- UBiTe (space group No. 129), biaxial ε∥ = +1%, (001) plane: hybrid DFT (HSE06) magnetic moment per atom 0.94 μB/atom [expt.: unstrained UBiTe (P4/nmm): saturation moment per atom 0.7333 μB (single crystal, along c, 2 K, VSM magnetisation against field)]
- Rb2CoF4 (space group I4/mmm), spins ferromagnetic: rMS-RPBEl N(E) within ~0.4 eV of EF 0.406 states/eV per atom, electron spin polarization in an energy window around EF -99.69 %, highest spin magnetic moment among all atomic sites 2.734 μ_B
- YScTaNbO₈ (space group No. 3), +3% uniaxial strain parallel to [100]: hybrid DFT (HSE06) calculated minimum direct band gap 5.365 eV
- Ni₇Co (space group No. 166): DFT (r2SCAN) magnetic moment per atom 0.79 μB/atom
- CaRu₂BSi₂ (space group No. 123): hybrid DFT (HSE06) calculated band gap 0.00 eV
- Hf₂Zr₃N₄ (space group No. 164): DFT (PBEsol) volume 12.9 Å3/atom
- FeCoPt (space group P63/mmc): DFT (PBEsol) unit cell dimension a 4.083 angstrom, c lattice constant 5.175 angstrom, ρ 13.77 g/cm3, average nearest-neighbor distance 2.434 angstrom, minimum distance from Fe to its nearest neighbors 2.357 angstrom, largest Fe–ligand distance in the first coordination shell 2.689 angstrom
- hexagonal SrNiO₃, -3% uniaxial strain parallel to [11̄00]: PET-OMat-S+D3(BJ) (machine-learned potential) energy difference ΔE with respect to the unstrained lattice 5.614 meV atom⁻¹, applied uniaxial stress (σ > 0 for tension) -5.071 GPa
- FePt6Cu (space group P4/mmm): PET-OMat-S (machine-learned potential) bulk modulus B0 197 GPa
- Cs₂CaPbBr₆ (space group No. 225): hybrid DFT (HSE06) me* 0.44 mₑ
- TaTe2 (space group R-3m): r2SCAN+D3(BJ) volume 27.3 Å3/atom [expt.: TaTe2 (C2/m): volume 26.32 Å³/atom (diffraction)]
- Zn6NPBi2 (space group Fm-3m): DFT (PBEsol) formation energy per atom 0.25 eV/atom
- YCuPb (space group No. 194): DFT (r2SCAN) bulk modulus B0 75 GPa
- HfTiTl₄Al₆ (space group No. 121): r2SCAN+D3(BJ)-ATM volume 20.4 Å3/atom
- In₂TeSe (space group No. 187), P6̄m2 atomic arrangement with 0% mixed pairs: DFT-LDA (remark: doubtful: it includes the strain energy of another functional's geometry) formation energy per atom -0.38 eV/atom
- Sr₂Pd₄As₃Pb (space group No. 115): optB88-vdW (remark: doubtful: it includes the strain energy of another functional's geometry) formation energy per atom -0.70 eV/atom
- CaP₂GeO₆ (space group No. 148): hybrid DFT (HSE06) (remark: doubtful: the cell's symmetry or starting geometry may have kept it from a lower structure) calculated band gap 0.00 eV
- Zr3Ti3Sn2Si (space group P-62m): r2SCAN-L (remark: doubtful: it includes the strain energy of another functional's geometry) formation energy per atom -0.61 eV/atom
- MgSn₂O₃ (space group No. 12), biaxial ε∥ = -3%, (001) plane: rev-vdW-DF2 volume 16.3 Å3/atom
- YNbSe4 (space group C2/c): rMS-RPBEl N(E) within ~0.4 eV of EF 0.091 states/eV per atom
- Mo₃S₄Te₂ (space group No. 156): r2SCAN+D3(BJ) volume 20.7 Å3/atom
- Ag₄Cl₂IBr (space group No. 5): DFT (r2SCAN) volume 29.6 Å3/atom
- C15 HoAl₂: PBEsol+SOC (remark: not the ground state; doubtful: the cells may differ in a second way, such as a distortion that only some of them made, so their differences needn't come from the stated change) magnetic moment per atom 1.18 μB/atom [expt.: saturation moment per atom 3.05 μB (single crystal, 2 K, magnetization)]
- Pb₅ZnSe₆ (space group No. 12), +1% uniaxial strain parallel to [001]: evGW0@PBEsol calculated minimum direct band gap 0.910 eV